DFT results

GeSiTa2Ti2 [#99] / SevenNet-0 (machine-learned potential) / G_VRH 44.55 GPa / Hill-averaged Young's modulus 123.7 GPa / elastic modulus C11 207.5 GPa / elastic modulus C12 183.2 GPa / elastic modulus C13 148.9 GPa / elastic modulus C33 296.5 GPa
CuHf3Ru2 [#123] / DFT (PBEsol) / lowest Γ-point phonon frequency excluding acoustic modes (imaginary reported as negative) 69.06 cm-1 / 300 K lattice-scattering resistivity along c 33.18 micro-ohm cm / mean free path le of conduction electrons at 300 K 9.395 nm
half-Heusler ScPtSb [F-43m], -3% biaxial strain in the (110) plane / DFT (PBEsol) / atomic volume 20 A^3/atom
Al2B2NP3 [#5] / MS1 / E_f -0.5 eV atom⁻¹
F2IK [#194] / HSE06 hybrid DFT (remark: doubtful: two programs disagree under PBEsol) / lattice parameter c 12.61 angstrom
Sc2SeSn [#166] / r2SCAN meta-GGA (remark: doubtful: it relaxed to a cell whose proportions differ from the given one's by over 8%; without LO-TO splitting) / highest phonon wavenumber at q = 0 (without LO–TO splitting) 240 cm-1
Ba3CdMg2O6 [#5] / DFT (PBEsol) / calculated energy band gap 2.5 eV
In5AlN4As2 [P3m1] / PET-OMat-S (machine-learned potential) / lowest Γ-point phonon frequency excluding acoustic modes (imaginary reported as negative) 23.83 cm-1
gamma-CuTi, ε_biax = +3% in the (110) plane / EAM (force field) / atomic volume 15 A^3/atom [experiment: unstrained CuTi (P4/nmm): volume = 14.22 Å³/atom (diffraction)]
GeSc2Te [#166] / vdW-DF3-opt1 / E_f -1.1 eV atom⁻¹
V7Ir [I4/mmm] / PET-OMat-S (machine-learned potential) / elastic modulus C44 52.09 GPa / Poisson's ratio (Voigt–Reuss–Hill average) 0.353 / longitudinal wave speed cL in a polycrystal 5.869 km s⁻¹ / transverse acoustic velocity vT in polycrystalline form 2.799 km s⁻¹ / Debye temperature (elastic) 394.1 K
SrIn2I4 [C2/m], at 1 GPa / r2SCAN meta-GGA (remark: without LO-TO splitting) / highest phonon wavenumber at q = 0 (without LO–TO splitting) 137 cm-1